First-principles data

According to PBEsol, the (001) NbP surface (space group No. 109) has a γ_surf of 2.53 J m-2.
According to HSE06, CsICl2 (space group R-3m) has a calculated Eg of 3.28 eV.
According to HSE06, CuTi15S32 (space group No. 8) has a calculated Eg of 0.45 eV.
According to r2SCAN+rVV10, PbGeS2 (space group No. 26) has a net magnetization of 0.00 μB per atom.
At the r²SCAN level, neutral V_N in ZnGa2GeN4 (space group No. 121) shows a vacancy-induced change in total magnetic moment of 1 μ_B.
According to the study of adsorption in BEEF-vdW (on RPBE's structures), the (111) L12 FePd3 surface has a standard deviation of the hydrogen adsorption energy over the BEEF-vdW ensemble of 0.10 eV, a standard deviation of the oxygen adsorption energy over the BEEF-vdW ensemble of 0.22 eV and a Bayesian error estimate (BEEF-vdW) for the difference in hydrogen and oxygen adsorption energies of 0.22 eV.
At the HSEsol level, LuTa3O9 (space group No. 11) shows a calculated Eg (direct) of 4.27 eV, a bandgap calculated with spin–orbit coupling (SOC) of 4.08 eV, a density of 9.77 g/cm³ and a formation energy ΔEcp relative to the most competing phases of -3 meV per atom.
At the r²SCAN level, C3H4O2N2 (space group No. 15) shows a r2SCAN high-frequency relative permittivity of 2.65.
According to r2SCAN+rVV10, the (11-20) CdGa4Bi4S surface (space group No. 160) has a γ_surf of 0.49 J m-2.
According to the study of adsorption in HSE06 (starting from r2SCAN+rVV10's structures), the (100) Sc10Te19 surface (space group No. 86) has a DFT-HSE06 adsorption energy of atomic sulfur of -0.45 eV.
At the r2SCAN+rVV10 level, the (20-21) surface of Sc6Ga2O (space group P-3m1) shows a work function Φ of 3.51 eV.
At the r2SCAN+rVV10 level, Li2PdSn (space group No. 216) shows a heat of formation of -0.58 eV/atom.
At the r²SCAN level, the (10-14) alpha-NaAlO2 surface (space group No. 166) shows a VBM depth below vacuum of 5.40 eV.
According to r²SCAN, HfPd12Sn3 (space group No. 123) has a heat of formation of -0.60 eV/atom.
According to r²SCAN, the (310) surface of Fe4Ga (space group I4/m) has a work function Φ of 4.26 eV.
According to r²SCAN, SmCuCd (space group No. 189) has a heat of formation of -0.31 eV/atom.
According to r²SCAN, Na4BaGe2Si10B2O30 (space group P-1) has a heat of formation of -2.77 eV/atom.
At the r2SCAN+rVV10 level, LiLaAgTe4 (space group No. 129) shows a net magnetization of 0.00 μB per atom.
According to r²SCAN, orthorhombic BiVO4 has a net magnetization of 0.00 μB per atom.
At the r²SCAN level, Sc(TeO3)F (space group No. 11) shows a calculated Eg (direct) of 3.61 eV.
At the r²SCAN level, Cs12Ir3MoF28 (space group Immm) shows a density of 5.12 g/cm³, a formation energy ΔEcp relative to the most competing phases of 6 meV per atom and a cohesive energy Ec of 3.99 eV/atom.
At the r2SCAN+rVV10 level, the (001) surface of Ag4SnSe5 (space group I4/m) shows a work function Φ of 4.99 eV.
At the HSE06 level, CdP2 (space group Pna21) shows a calculated Eg (direct) of 2.46 eV. When CdP2 (P43212) is measured, the band gap is 2.06 eV (single crystal, 300 K).
At the r²SCAN level, Ca7TiRu16O48 (space group No. 157) (remark: the magnetic order is undecided) shows a net magnetization of 0.06 μB per atom.
At the r²SCAN level, franklinite (ZnFe2O4) shows a V/N of 10.7 Å^3/atom. As measured, it has a volume of 10.74 Å³/atom (diffraction).
At the r2SCAN+rVV10 level, Cd2Ga2S5 (space group No. 160) shows a heat of formation of -0.63 eV/atom.
At the r²SCAN level, BaAg2F4 (space group Pnma) shows a G of 15 GPa and an elastic modulus of 41 GPa.
At the r²SCAN level, MgAgHg (space group No. 107) shows a net magnetization of 0.00 μB per atom.
At the r²SCAN level, the (201) surface of PdSi (space group P213) shows a γ_surf of 0.63 J m-2.
At the r2SCAN+rVV10 level, IrTa9S20 (space group No. 2) shows a density of 6.94 g/cm³, a formation energy ΔEcp relative to the most competing phases of 38 meV per atom, a cohesive energy Ec of 5.92 eV/atom and a N(EF) of 0.29 per eV per atom.
At the r²SCAN level, Sr2CaP2 (space group No. 36) shows a V/N of 30.1 Å^3/atom.
According to r²SCAN, YRh3B2 (space group No. 191) has a K0 of 225 GPa.